| Formula | Symmetry | System | Functional | Average volume per atom [Å³ per atom] | experiment |
|---|---|---|---|---|---|
| ordered Cd0.875Hg0.125Te | Cm | - | GGA-PBEsol | 34.3 | - |
| SnSiO4 | C2 | -1.2% biaxial strain in the (010) plane | MACE-MPA-0+D3(BJ) (machine-learned potential) | 17.5 | - |
| NiSi2 | Fm-3m | -1% isotropic strain within the (001) plane | BLYP | 14.2 | unstrained NiSi2 (Fm-3m): volume = 13.17 Å³/atom (diffraction) |
| Mo3Ge2Si4 | Fmm2 | - | GGA-PBEsol | 13.8 | - |
| In2GaAlO6 | Cm | -1.2% biaxial strain in the (100) plane | SevenNet-l3i5 (machine-learned potential) | 12.2 | - |
| HoEu2Co8Al | P63/mmc | - | PBE+U | 15.4 | - |
| PtNi3GeSi3 | Pm | under an applied pressure of 6 GPa | GGA-PBE | 13.0 | - |
| SnSi4C3Ge2 | P3m1 | under an applied pressure of 2.5 GPa | GGA-PBEsol | 14.9 | - |
| ordered BeTe0.5S0.5 | P-4m2 | - | AM05 | 17.8 | - |
| ordered Sn0.25Si0.75O2 | P3m1 | - | MACE-MPA-0+D3(BJ) (machine-learned potential) | 19.6 | - |
| YV3O6 | R3 | - | PET-OMat-S (machine-learned potential) | 11.5 | - |
| ordered Ta1.5Nb0.5O5 | Pm | under an applied pressure of 10 GPa | SevenNet-l3i5+D3(BJ) (machine-learned potential) | 13.5 | - |
| Ag2PbGeO4 | P-3m1 | under an applied pressure of 4 GPa | r²SCAN | 14.6 | - |
| ordered Ga0.25Al0.75N | Cm | - | PET-MAD-S 1.6 (machine-learned potential) | 10.7 | - |
| ordered Ta0.4Nb0.6P | P-6m2 | - | GGA-PBEsol | 15.5 | - |
| AlB3N4 | Imm2 | at 4 GPa | PBE+D3(BJ) | 9.4 | - |
| MgLu2Ga | Fm-3m | - | r2SCAN+rVV10 | 22.3 | - |
| ordered Sn0.75Si0.25O2 | Cmmm | under an applied pressure of 10 GPa | rigid-ion Morse (force field) | 10.6 | - |
| TaBiSb2O10 | Pm | - | MACE-MPA-0 (machine-learned potential) | 15.1 | - |
| cubic BaZrO3 | Pm-3m | started as Pm-3m | SevenNet-0 (machine-learned potential) | 15.4 | volume = 14.73 Å³/atom (diffraction) |
| Zr2V3W4Mo | Cmm2 | uniaxially strained by +1% along [010] | MACE-MPA-0 (machine-learned potential) | 16.5 | - |
| Zr5C3Si2 | R-3m | - | LDA | 15.0 | - |
| Sn2HfZrO6 | P4/mmm | - | RPBE | 14.6 | - |
| ordered W0.5Mo0.5 | Cmmm | - | GGA-PBE | 16.0 | - |
| YSc4Al2N7 | I4mm | - | PET-MAD-S 1.6 (machine-learned potential) | 11.2 | - |
| Hf3PtS3Se5 | P3m1 | - | MACE-MPA-0+D3(BJ) (machine-learned potential) | 22.5 | - |
| α-Ti | P63/mmc | +2.4% isotropic strain within the (0001) plane | GFN1-xTB (tight binding) | 18.8 | unstrained Ti (P63/mmc): volume = 17.64 Å³/atom (diffraction) |
| BaGe | Cmcm | - | GGA-PBEsol | 31.9 | volume = 32.45 Å³/atom (diffraction) |
| Ti4Fe6CoGe6 | Im-3m | - | GGA-PBE | 13.4 | - |
| ScGaSe2Te | R3m | - | LDA | 22.9 | - |
| ordered CoGe0.25Si0.75 | R3 | - | PET-OMAD-S (machine-learned potential) | 10.9 | - |
| TiSnS4 | P-3m1 | - | LDA | 19.5 | - |